Formula; Symmetry; Case; expt.; Method; Remark; Result
trigonal Al₈P₄As₃Sb; P3m1; -1.5% [112̄0] uniaxial strain; -; r²SCAN; -; "lattice constant a 3.975 Å; lattice constant c 26.26 Å; density 3.203 g/cm³; mean distance to the nearest neighbour 2.408 Å; shortest distance from Sb to its first shell of neighbours 2.548 Å; longest distance from Sb to its first shell of neighbours 2.651 Å"
orthorhombic Ba₂AlSi; Amm2; -; -; r²SCAN; -; "lattice constant a 4.325 Å; lattice constant b 5.055 Å; lattice constant c 12.77 Å; density 3.922 g/cm³; mean distance to the nearest neighbour 3.041 Å"
monoclinic KTl₂TaO₄; Cm; (001) plane strained biaxially by -0.5%; -; r²SCAN; -; "lattice constant a 10.48 Å; lattice constant b 6.329 Å; lattice constant c 5.959 Å; density 6.817 g/cm³; mean distance to the nearest neighbour 2.100 Å; shortest distance from K to its first shell of neighbours 2.626 Å"
MgCd3S3Se; P3m1; at 1 GPa; -; r²SCAN; -; "lattice constant a 4.147 Å; lattice constant c 13.51 Å; density 4.431 g/cm³; mean distance to the nearest neighbour 2.524 Å"
rhombohedral YGaCO; R3̄m; -; -; r²SCAN; -; "lattice constant a 3.475 Å; lattice constant c 31.32 Å; density 5.677 g/cm³; mean distance to the nearest neighbour 2.092 Å; shortest distance from O to its first shell of neighbours 1.922 Å; longest distance from O to its first shell of neighbours 1.922 Å"
β-ZrSi; Cmcm; -; "a = 3.752, b = 9.9, c = 3.749 Å (powder, Debye-Scherrer X-ray diffraction, on the paper's own axes); ZrSi (phase not stated): density 5.56 g/cm³ (X-ray)"; r²SCAN; -; "lattice constant a 3.773 Å; lattice constant b 9.945 Å; lattice constant c 3.756 Å; density 5.623 g/cm³; mean distance to the nearest neighbour 2.591 Å; shortest distance from Zr to another atom 2.744 Å"
trigonal MgZn₂F₆; P3̄1m; at 8 GPa; -; r²SCAN; -; "lattice constant a 5.019 Å; lattice constant c 4.281 Å; density 4.785 g/cm³; mean distance to the nearest neighbour 1.971 Å; shortest distance from F to its first shell of neighbours 1.964 Å; longest distance from F to its first shell of neighbours 1.998 Å"
9R-barium ruthenate; R3̄m; -0.8% [0001] uniaxial strain; unstrained BaRuO3 (9R, R-3m): a = 5.747, c = 21.602 Å; r²SCAN; -; "lattice constant a 5.764 Å; lattice constant c 21.38 Å; density 6.957 g/cm³; mean distance to the nearest neighbour 2.166 Å; shortest distance from Ru to its first shell of neighbours 1.970 Å; longest distance from Ru to its first shell of neighbours 2.001 Å"
hexagonal Ga₂Sb; P6₃/mmc; +1.2% [0001] uniaxial strain; -; r²SCAN; -; "lattice constant a 5.017 Å; lattice constant c 6.085 Å; density 6.540 g/cm³; mean distance to the nearest neighbour 2.945 Å; shortest distance from Ga to its first shell of neighbours 2.897 Å; longest distance from Ga to its first shell of neighbours 3.272 Å"
tetragonal GaAl₂PAs₂; I4̄m2; -; -; PBEsol; -; "lattice constant a 3.967 Å; lattice constant c 16.77 Å; density 3.831 g/cm³; mean distance to the nearest neighbour 2.417 Å"
monoclinic Pb₃Se₂Te; C2/c; -; -; r²SCAN; -; "lattice constant a 7.702 Å; lattice constant b 13.40 Å; lattice constant c 7.714 Å; density 8.032 g/cm³; mean distance to the nearest neighbour 3.094 Å; β of the conventional cell 109.5 °"
tetragonal beryllium telluride; P4₂/mnm; +1% [110] uniaxial strain; unstrained BeTe (zincblende, F-43m): density 5.09 g/cm³ (calculated (X-ray) density); r²SCAN; -; "lattice constant a 6.900 Å; lattice constant c 4.008 Å; density 4.755 g/cm³; mean distance to the nearest neighbour 2.430 Å; shortest distance from Be to its first shell of neighbours 2.428 Å; longest distance from Be to its first shell of neighbours 2.483 Å"
orthorhombic strontium stannate; Imma; -; SrSnO3 (orthorhombic, Pnma): density 6.56 g/cm³ (powder, X-ray density); r²SCAN; -; "lattice constant a 5.717 Å; lattice constant b 8.050 Å; lattice constant c 5.763 Å; density 6.368 g/cm³; mean distance to the nearest neighbour 2.145 Å; mean distance from Sr to its 5 nearest neighbours 2.595 Å"
tetragonal BaFe₂C₂; I4/mmm; (001) plane strained biaxially by +3%; -; r²SCAN; -; "lattice constant a 3.608 Å; lattice constant c 11.02 Å; density 6.321 g/cm³; mean distance to the nearest neighbour 2.200 Å; shortest distance from Fe to its first shell of neighbours 1.929 Å; longest distance from Fe to its first shell of neighbours 1.929 Å"
rhombohedral SnGe₂Si₃N₈; R3̄m; -; -; r²SCAN; -; "lattice constant a 5.706 Å; lattice constant c 14.29 Å; density 5.693 g/cm³; mean distance to the nearest neighbour 1.903 Å"
orthorhombic Mg₂Ni₄AsP₃; Amm2; -; -; r²SCAN; -; "lattice constant a 5.631 Å; lattice constant b 5.354 Å; lattice constant c 9.084 Å; density 5.472 g/cm³; mean distance to the nearest neighbour 2.357 Å; shortest distance from As to its first shell of neighbours 2.317 Å"
monoclinic B₅P₂AsBi₂; C2; at 5 GPa; -; r²SCAN; -; "lattice constant a 10.88 Å; lattice constant b 4.888 Å; lattice constant c 7.690 Å; density 6.960 g/cm³; mean distance to the nearest neighbour 2.029 Å; shortest distance from Bi to its first shell of neighbours 2.288 Å"
monoclinic AlB₂N₃; Cm; -; -; r2SCAN+rVV10; -; "lattice constant a 5.728 Å; lattice constant b 2.629 Å; lattice constant c 7.000 Å; density 2.923 g/cm³; mean distance to the nearest neighbour 1.535 Å; β of the conventional cell 102.4 °"
tetragonal RuPt; P4/mmm; -; -; r²SCAN; -; "lattice constant a 2.712 Å; lattice constant c 3.903 Å; density 17.14 g/cm³; mean distance to the nearest neighbour 2.712 Å; shortest distance from Pt to its first shell of neighbours 2.712 Å; longest distance from Pt to its first shell of neighbours 2.736 Å"
half-Heusler HfRhAs; -; -; -; HSE06; -; "lattice constant a 6.031 Å; density 10.79 g/cm³; mean distance to the nearest neighbour 2.612 Å; mean distance from Hf to its 4 nearest neighbours 2.612 Å"
L12 TaIr₃; -; at 2 GPa; TaIr3 (Pm-3m) at ambient pressure: a = 3.889 Å (diffraction), density 20.6 g/cm³ (approximate); r²SCAN; -; "lattice constant a 3.891 Å; density 21.36 g/cm³; mean distance to the nearest neighbour 2.751 Å; shortest distance from Ir to its first shell of neighbours 2.751 Å; longest distance from Ir to its first shell of neighbours 2.751 Å; change in volume -0.562 %"
tetragonal Ta₂W; I4/mmm; -; -; r²SCAN; -; "lattice constant a 3.247 Å; lattice constant c 9.837 Å; density 17.47 g/cm³; mean distance to the nearest neighbour 2.787 Å"
YScAl6; P-6m2; -; -; r²SCAN; -; "lattice constant a 6.130 Å; lattice constant c 4.544 Å; density 3.321 g/cm³; mean distance to the nearest neighbour 2.802 Å"
tetragonal MgZnSe₂; P4̄m2; -; -; r²SCAN; -; "lattice constant a 4.094 Å; lattice constant c 5.828 Å; density 4.209 g/cm³; mean distance to the nearest neighbour 2.493 Å; shortest distance from Zn to another atom 2.472 Å"
cubic PtAlGe; F4̄3m; -; -; r²SCAN; -; "lattice constant a 5.926 Å; density 9.405 g/cm³; mean distance to the nearest neighbour 2.566 Å; mean distance from Al to its 4 nearest neighbours 2.566 Å"
WPt5; P-62m; at 4.5 GPa; -; r²SCAN; -; "lattice constant a 4.791 Å; lattice constant c 4.539 Å; density 21.34 g/cm³; mean distance to the nearest neighbour 2.742 Å; shortest distance from Pt to its first shell of neighbours 2.719 Å; longest distance from Pt to its first shell of neighbours 2.790 Å"
tetragonal K₂Na₂SeTe; P4mm; -; -; r²SCAN; -; "lattice constant a 4.890 Å; lattice constant c 8.004 Å; density 2.870 g/cm³; mean distance to the nearest neighbour 3.129 Å"
tetragonal ZrTiPt₂Si₂; P4̄m2; -; -; HSE06; -; "lattice constant a 4.222 Å; lattice constant c 5.975 Å; density 9.130 g/cm³; mean distance to the nearest neighbour 2.572 Å; mean distance from Pt to its 8 nearest neighbours 2.587 Å"
monoclinic Ba₂PbSnO₆; C2/m; -; -; r²SCAN; -; "lattice constant a 10.30 Å; lattice constant b 5.946 Å; lattice constant c 5.983 Å; density 7.748 g/cm³; mean distance to the nearest neighbour 2.210 Å; β of the conventional cell 125.4 °"
orthorhombic BaCuGe₃; Fmm2; -; -; r²SCAN; doubtful: the k-mesh, or the interpolation on it, may be too coarse; "lattice constant a 6.425 Å; lattice constant b 6.465 Å"
Ga4N3P; P3m1; -; -; r²SCAN; -; "lattice constant a 3.336 Å; lattice constant c 11.06 Å; density 5.483 g/cm³; mean distance to the nearest neighbour 1.994 Å"
tetragonal Hf₂ZrRh; P4/mmm; -; -; r²SCAN; -; "lattice constant a 3.271 Å; lattice constant c 7.352 Å; density 11.63 g/cm³; mean distance to the nearest neighbour 2.886 Å"